Calculated properties

Mg2HgZnSe4 (space group R3m) by r2SCAN -> electron effective mass m* 0.13 m₀
CuAuAs₂O₂Se₂ (space group P4̄m2) by HSE06 -> average DOS within approximately ±0.2 eV of the Fermi level 0.074 states/eV per atom
YbFe2Ge2 (space group I4/mmm), spins alternating (110) planes by r²SCAN+rVV10 -> cell volume per atom 16.5 Å3/atom
scandium monosilicide (ScSi) (space group Pnma) by r2SCAN -> incompressibility 107 GPa
BiInSSe₂ (space group P3m1) by HSE12s -> calculated minimum direct band gap 1.324 eV
AlNi₄Hf₂Mg (space group P3̄m1) by MACE-MPA-0 (machine-learned potential) -> cell volume per atom 14.9 Å3/atom
HgLiRbSe₂ (space group I4̄m2) by PBEsol -> incompressibility 25 GPa
RhMnHf₂ (space group P4/mmm) by r²SCAN-L -> formation enthalpy -0.60 eV/atom
CoMn₃V₂ (space group R3̄m) by SCAN -> average DOS within approximately ±0.2 eV of the Fermi level 1.073 states/eV per atom
Cr₂GaNaO₈ (space group C2/m) by LAK -> calculated minimum direct band gap 2.646 eV
Sn₂HfS₆, two-dimensional crystal, in-plane εxx = εyy = +1.2% by HSE06@PBE -> ionization energy 7.31 eV
Ta₆Ti₃Hf₅ (space group Pm) by HSE06 -> average DOS within approximately ±0.4 eV of the Fermi level 0.811 states/eV per atom
Cd3HgS2Se2 (space group R-3m) by r2SCAN -> average DOS within approximately ±0.2 eV of the Fermi level 0.184 states/eV per atom
GaIn₃Te₄, two-dimensional crystal, +1.5% uniaxial strain along the shortest lattice vector, other dimensions fixed by PBEsol -> ionization energy 5.42 eV
Ba3ScRu2O9 (space group P-3m1) by MACE-MPA-0 (machine-learned potential) -> Voigt–Reuss–Hill shear modulus 73.58 GPa, VRH Young's modulus 189.2 GPa, Poisson's ratio (Hill) 0.286, longitudinal sound velocity vl (polycrystalline) 6.167 km s⁻¹, transverse wave speed cT in a polycrystalline solid 3.376 km s⁻¹, θD^el 467.6 K
CdAuKS₂ (space group P2/c) by r2SCAN -> electron effective mass m* 0.43 m₀
PtRuTa₂ (space group Cmmm), +1.6% strain along the [001] axis, no transverse cell relaxation by r2SCAN -> average DOS within approximately ±0.2 eV of the Fermi level 0.512 states/eV per atom, elastic strain energy 4.253 meV per atom, uniaxial stress (+ tensile, − compressive) 5.399 GPa
AgC₅N₆H₃ (space group P2₁/c), +1.2% uniaxial deformation along [001] by PBEsol (remark: doubtful: the cell isn't fully relaxed) -> lowest zone-center optical phonon frequency (negative if imaginary) 22.18 1/cm, ⟨ε∞⟩ 3.954, directionally averaged long-wavelength refractive index 1.989
MoWCd₂N₄ (space group P6̄m2) by RPA@PBEsol (remark: doubtful: it includes the strain energy of another functional's geometry) -> formation enthalpy -0.05 eV/atom
Ca₃SeO₆ (space group R3̄) by SCAN+rVV10 -> cell volume per atom 12.1 Å3/atom
WZnSe₄ (space group P2/c) by PET-OMAD-S (machine-learned potential) -> cell volume per atom 21.9 Å3/atom
stannite CdCu₂SiTe₄, -2.4% biaxial strain parallel to (110) by r2SCAN -> electron effective mass m* 0.19 m₀
ZrSPo (space group Pnma) by HISS -> calculated electronic band gap 0.00 eV
In₂PdNi (space group Pmm2) by PBEsol -> cell volume per atom 16.1 Å3/atom
rhombohedral diarsenic tritelluride, +2.25% biaxial strain parallel to (0001) by HSE06+D3 -> cell volume per atom 27.9 Å3/atom [experimental value: unstrained As2Te3 (C2/m): volume = 28.25 Å³/atom (diffraction)]
mazorite (Ba₃P₂O₈) by HSE12s -> calculated electronic band gap 7.34 eV
AlAgRhTi (space group I4̄m2) by r2SCAN -> formation enthalpy -0.36 eV/atom
SnAl₂CaO₆ (space group P3̄m1) by RPA@r²SCAN -> formation enthalpy -2.72 eV/atom
MnScNa₂O₄ (space group P2/m) by MACE-MPA-0 (machine-learned potential) (remark: without LO-TO splitting) -> maximum zone-center phonon frequency (no LO-TO splitting) 527 1/cm
Co₃IrSi₈ (space group Cmmm) by SevenNet-0 (machine-learned potential) -> lowest zone-center optical phonon frequency (negative if imaginary) -55.45 1/cm
AgMg₂O₆Br (space group R3) by SevenNet-l3i5 (machine-learned potential) -> Voigt–Reuss–Hill shear modulus 46.14 GPa, VRH Young's modulus 123.0 GPa, elastic stiffness c11 218.3 GPa, elastic stiffness c12 129.7 GPa, elastic stiffness c13 72.37 GPa, elastic stiffness c33 156.8 GPa
ZnCdTe₂ (space group Pna2₁), -3.6% strain along the [001] axis, no transverse cell relaxation by BLYP+D3(BJ) -> directional harmonic mean hole mass ⟨1/mh*⟩⁻¹ 0.185 m₀